Calculated properties

Crystal & Symmetry & System & experimental value & Method & Remark & Result \\
\hline
Cd4HgS5 & R3m, no. 160 & - & - & PET-OMat-S+D3(BJ) (machine-learned potential) & - & ΔH_f -0.58 eV per atom \\
InGa2Al2Sb5 & R3m & (11-20) surface, 4.4 Å film & - & PBEsol & - & average distance from each atom to its closest neighbor 2.634 angstrom; film thickness t from the outermost nuclear positions 3.103 angstrom; shortest interatomic contact 2.606 angstrom \\
SiGeC2 & P31m & - & - & PBEsol & - & highest phonon frequency at q = 0 for the cell used in the calculation 906.3 cm-1; E_mix (ref. GeC and SiC, both P-6m2) -6.683 meV/atom \\
PtZnSn2 & P-3m1, no. 164 & - & - & PBE & without LO-TO splitting & highest Γ-point phonon frequency 204 cm-1 \\
wurtzite GaAs & P63mc & (11-20) surface, 4.0 Å film & bulk GaAs (sphalerite, F-43m): band gap 1.43 eV (at Γ) & HSE06@PBE & - & calculated smallest direct gap 2.412 eV \\
HfNbCN(110) slab & P4/mmm, no. 123 & t_film = 6.7 Å & - & PBE & - & electron work function 3.01 eV \\
ZrWC2(11-20) slab & P-6m2, no. 187 & t_film = 9.1 Å & - & PBEsol & - & electron work function 3.42 eV \\
bcc tantalum(110) slab & - & t_film = 9.3 Å & - & RPBE & - & density of states within about 0.2 eV of the Fermi energy 1.277 states/eV per atom \\
CaPd2Si2(100) slab & I4/mmm, no. 139 & t_film = 8.3 Å & - & r²SCAN & doubtful & density of states within about 0.2 eV of the Fermi energy 0.564 states/eV per atom \\
Li2NbBiO6 & R-3, no. 148 & tin atom occupying a bismuth lattice site, sublattice concentration 1/4 & - & PBE & - & lattice constant a 5.258 angstrom; length of lattice vector c 14.41 angstrom; mean dopant-site bond length (CN = 6) 2.096 angstrom; atomic volume change ΔΩ/Ω_0 -0.698 % \\
C & Fmmm & sheet, 3 layers & C (graphene): work function 4.5 eV (monolayer, neutral graphene) & LDA & - & electron work function 4.51 eV \\
PbSnS2 & R-3m & (11-20) surface, 8.4 Å film & - & LDA & doubtful: it includes the strain energy of another functional's geometry & γ_surf 0.39 J m-2 \\
Cd3SSeTe & P3m1 & neutral Se interstitial, 24-atom cell & - & HSE06 & - & calculated largest eigenvalue gap in the neighborhood of the Fermi level 1.052 eV; calculated energy separation between the highest filled and lowest empty states 1.052 eV \\
rocksalt lead selenide(110) slab & - & t_film = 13.1 Å & - & PBE & - & ionization energy 4.49 eV \\
K4Na4AsPCl2 & Pm, no. 6 & neutral phosphorus self-interstitial, 24 atoms per supercell & - & PBEsol & - & calculated energy separation between the highest filled and lowest empty states 0.054 eV \\
PtNiSi2(100) slab & Pmn2_1, no. 31 & t_film = 3.5 Å & - & PET-OMAD-S (machine-learned potential) & - & γ_surf 1.80 J m-2 \\
TaCo2Al & P4/mmm & - & TaCo2Al (Fm-3m): ordered moment 0.75 μB (for Co) & PBE & - & near-E_F spin polarization 22.01 %; maximum local spin moment 0.888 Bohr magnetons \\
LaCoSi & - & slab model of the (100) surface, about 8 Å thick, orientation given in the ordered crystal's axes, with arsenic in place of the outermost silicon & - & r²SCAN & - & electron work function 2.65 eV \\
HfZrTiN3 & P3m1, no. 156 & neutral missing nitrogen atom (next to 3 Ti and 3 Zr), 24 atoms per supercell & - & r²SCAN & - & density of states within about 0.4 eV of the Fermi energy 0.375 states/eV per atom \\
MoPt & P-6m2, no. 187 & neutral missing molybdenum atom, -1% biaxial strain in the (0001) plane, 36-atom supercell & - & PBEsol & - & density of states within about 0.4 eV of the Fermi energy 0.810 states/eV per atom \\
beta-Si3N4 & P63/m & (0001) surface, 5.9 Å film & bulk Si3N4 (amorphous): band gap 5.0 eV (approximate value) & HSE06@PBE & - & calculated band gap 3.64 eV \\
In4TeSe2S & Pm, no. 6 & 2D slab, thickness 1 layer & - & PBEsol+D3(BJ) & - & cleavage energy 0.48 J m-2 \\
Ga4NP3 & P-4m2, no. 115 & neutral missing phosphorus atom (site 1 of 2), relative to the pure elements, supercell of 32 atoms & - & PBEsol & doubtful: it includes the strain energy of another functional's geometry & formation energy E_f 2.81 eV \\
CdHgS2(11-20) slab & R3m, no. 160 & t_film = 8.4 Å & - & PBE0@PBE & - & calculated smallest direct gap 2.616 eV \\